[DFT (PBE)] Ag2Nb2O3Se3 in R3: unit-cell parameter a = 6.260 angstrom, c-axis length = 16.16 angstrom, density ρ = 6.234 g/cm3, average nearest-neighbor distance = 2.250 angstrom, min. Nb–1NN distance = 1.953 angstrom, distance from niobium to the furthest atom in its first coordination sphere = 1.967 angstrom
[DFT (PBEsol)] ZnS (zinc sulfide) in P6_3mc, +3% (0001) biaxial strain: unit-cell parameter a = 3.900 angstrom, c-axis length = 42.49 angstrom, density ρ = 4.048 g/cm3, average nearest-neighbor distance = 2.327 angstrom, min. Zn–1NN distance = 2.326 angstrom, distance from zinc to the furthest atom in its first coordination sphere = 2.362 angstrom; vs measured: unstrained ZnS (hexagonal, P63mc): density = 3.98 g/cm³ (298 K)
[DFT (PBE)] Ge2BiSbTe5 in Cm: unit-cell parameter a = 13.78 angstrom, lattice constant b = 6.164 angstrom, c-axis length = 9.729 angstrom, density ρ = 6.218 g/cm3, average nearest-neighbor distance = 2.853 angstrom, lattice angle β of the conventional cell = 133.9 deg
[DFT (PBE)] Ta3Ge5 in Pmmm: unit-cell parameter a = 3.652 angstrom, lattice constant b = 3.677 angstrom, c-axis length = 10.18 angstrom, density ρ = 11.00 g/cm3, average nearest-neighbor distance = 2.642 angstrom
[r2SCAN meta-GGA] Rh3Si2 in P-3m1, +1% biaxial strain in the (0001) plane: unit-cell parameter a = 4.007 angstrom, c-axis length = 4.998 angstrom, density ρ = 8.716 g/cm3, average nearest-neighbor distance = 2.417 angstrom, min. Si–1NN distance = 2.392 angstrom, distance from silicon to the furthest atom in its first coordination sphere = 2.606 angstrom
[DFT (PBE)] K2Li3GaO4 in P2_1/c: unit-cell parameter a = 5.593 angstrom, lattice constant b = 8.909 angstrom, c-axis length = 11.04 angstrom, density ρ = 3.016 g/cm3, average nearest-neighbor distance = 2.078 angstrom, lattice angle β of the conventional cell = 111.4 deg
[DFT (PBEsol)] FeTi2S2Se2 in C2/m, external pressure of 5 GPa: unit-cell parameter a = 12.28 angstrom, lattice constant b = 3.319 angstrom, c-axis length = 5.724 angstrom, density ρ = 5.904 g/cm3, average nearest-neighbor distance = 2.317 angstrom, min. Se–1NN distance = 2.339 angstrom
[DFT (PBE)] Mn2Ta2O7 in Fd-3m, NSP calculation: unit-cell parameter a = 9.667 angstrom, density ρ = 8.585 g/cm3, average nearest-neighbor distance = 2.056 angstrom
[DFT (PBE)] BaSrTi2O6 in Amm2, +1.5% biaxial strain in the (001) plane: unit-cell parameter a = 8.037 angstrom, lattice constant b = 5.777 angstrom, c-axis length = 5.685 angstrom, density ρ = 5.243 g/cm3, average nearest-neighbor distance = 2.064 angstrom, min. Ba–1NN distance = 2.761 angstrom
[rVV10] orthorhombic iron selenide in Cmme, -0.75% (001) biaxial strain: unit-cell parameter a = 5.178 angstrom, lattice constant b = 5.251 angstrom, c-axis length = 5.655 angstrom, density ρ = 5.824 g/cm3, average nearest-neighbor distance = 2.374 angstrom, min. Fe–1NN distance = 2.374 angstrom; vs measured: FeSe (Cmme): a = 5.309, b = 5.331, c = 5.487 Å (50 K, neutron powder diffraction, on the paper's own axes); unstrained FeSe (P4/nmm): density = 6.7 g/cm³ (300 K)
[DFT (PBE)] SrCaPt3O8 in R3m: unit-cell parameter a = 6.351 angstrom, c-axis length = 15.76 angstrom, density ρ = 7.609 g/cm3, average nearest-neighbor distance = 2.097 angstrom
[DFT (PBEsol)] Al5InAs3P3 in P1, uniaxial strain ε = +3.6% along [100]: unit-cell parameter a = 7.146 angstrom, lattice constant b = 6.849 angstrom, c-axis length = 6.924 angstrom, density ρ = 3.448 g/cm3, average nearest-neighbor distance = 2.415 angstrom, min. In–1NN distance = 2.535 angstrom
[r2SCAN meta-GGA] gamma-MgH2 in Pbcn, started as Pbcn: unit-cell parameter a = 4.475 angstrom, lattice constant b = 5.403 angstrom, c-axis length = 4.904 angstrom, density ρ = 1.474 g/cm3, average nearest-neighbor distance = 1.908 angstrom, minimum pair distance r_min around Mg sites = 1.908 angstrom; vs measured: a = 4.521, b = 5.438, c = 4.934 Å (295 K, powder diffraction, on the paper's own axes); MgH2 (P42/mnm): density = 1.45 g/cm³
[r2SCAN meta-GGA] TaNbO5 in Cm, -2.25% (001) biaxial strain: unit-cell parameter a = 8.188 angstrom, lattice constant b = 6.656 angstrom, c-axis length = 5.537 angstrom, density ρ = 4.884 g/cm3, average nearest-neighbor distance = 1.847 angstrom, min. Ta–1NN distance = 1.820 angstrom
[r2SCAN+D3(BJ)] BiSbSeTe2 in C2/m: unit-cell parameter a = 20.56 angstrom, lattice constant b = 4.246 angstrom, c-axis length = 7.372 angstrom, density ρ = 6.912 g/cm3, average nearest-neighbor distance = 2.996 angstrom, lattice angle β of the conventional cell = 96.78 deg
[DFT (PBEsol)] Sr2CoMoO6 in Fm-3m, external pressure of 2 GPa (remark: doubtful): unit-cell parameter a = 7.787 angstrom